Task: estimate the r2SCAN result for BaCa2Ag (No. 123).
Answer: density 3.569 g/cm^3, average distance from each atom to its closest neighbor 3.377 Å, unit-cell edge length a 3.826 Å, c-axis length 10.34 Å and mean distance d_avg of the 8 nearest atoms from the Ag site 3.228 Å

In experiments on ZrPdSn (AgAsMg type, F-43m), the density is 8.32 g/cm³ (powder, X-ray density).
Task: estimate the r2SCAN result for ZrPdSn (No. 194).
Answer: density 9.066 g/cm^3, average distance from each atom to its closest neighbor 2.820 Å, unit-cell edge length a 4.678 Å, c-axis length 6.114 Å and shortest Pd–X distance (X any atom) 2.701 Å

Q: What does r2SCAN give for Co4Al4SiGe3 (No. 107)?
A: The density is 5.891 g/cm^3, the average distance from each atom to its closest neighbor is 2.413 Å, the unit-cell edge length a is 5.515 Å, the c-axis length is 10.93 Å, the average distance from Ge to its 10 nearest neighbors is 2.627 Å and the average distance from Si to its 10 nearest neighbors is 2.583 Å.

Q: What does r2SCAN give for RbKCd2Sb2 (No. 164)?
A: The density is 4.559 g/cm^3, the average distance from each atom to its closest neighbor is 3.144 Å, the unit-cell edge length a is 4.841 Å, the c-axis length is 10.64 Å and the mean distance d_avg of the 3 nearest atoms from the Sb site is 2.796 Å.

Task: estimate the r2SCAN result for Ba2Cu2STeSe (No. 8).
Answer: density 5.814 g/cm^3, average distance from each atom to its closest neighbor 2.625 Å, unit-cell edge length a 12.59 Å, unit cell dimension b 4.278 Å, c-axis length 7.942 Å and conventional unit cell angle β 121.2 °

Q: What does r2SCAN give for Hf3MnP4 (No. 156)?
A: The density is 9.061 g/cm^3, the average distance from each atom to its closest neighbor is 2.484 Å, the unit-cell edge length a is 3.622 Å, the c-axis length is 11.52 Å and the mean distance d_avg of the 6 nearest atoms from the Mn site is 2.352 Å.

Task: estimate the r2SCAN result for ZrNb3C4 (No. 65).
Answer: density 7.448 g/cm^3, average distance from each atom to its closest neighbor 2.251 Å, unit-cell edge length a 6.416 Å, unit cell dimension b 9.068 Å, c-axis length 3.203 Å and mean distance d_avg of the 6 nearest atoms from the Nb site 2.256 Å

Q: What does r2SCAN give for HfRh2Al (No. 225)?
A: The density is 11.13 g/cm^3, the average distance from each atom to its closest neighbor is 2.711 Å, the unit-cell edge length a is 6.262 Å and the mean distance d_avg of the 8 nearest atoms from the Hf site is 2.711 Å.

Q: What does r2SCAN give for Sc4LiCu (No. 65)?
A: The density is 3.368 g/cm^3, the average distance from each atom to its closest neighbor is 2.877 Å, the unit-cell edge length a is 4.682 Å, the unit cell dimension b is 11.26 Å, the c-axis length is 4.681 Å and the Sc-site bond distance averaged over the first neighbor shell is 3.160 Å.

Q: What does r2SCAN give for Ti6PdAg (No. 200)?
A: The density is 6.342 g/cm^3, the average distance from each atom to its closest neighbor is 2.587 Å, the unit-cell edge length a is 5.083 Å and the mean distance d_avg of the 12 nearest atoms from the Ag site is 2.850 Å.

Experimentally, YSe (Fm-3m) has a = 5.711 Å.
Task: estimate the PBEsol result for B1 YSe.
Answer: density 6.053 g/cm^3, average distance from each atom to its closest neighbor 2.845 Å, unit-cell edge length a 5.690 Å and mean distance d_avg of the 6 nearest atoms from the Y site 2.845 Å

Q: What does r2SCAN give for Hf2BiN (No. 194)?
A: The density is 13.69 g/cm^3, the average distance from each atom to its closest neighbor is 2.471 Å, the unit-cell edge length a is 3.485 Å, the c-axis length is 13.38 Å and the mean distance d_avg of the 12 nearest atoms from the Bi site is 3.253 Å.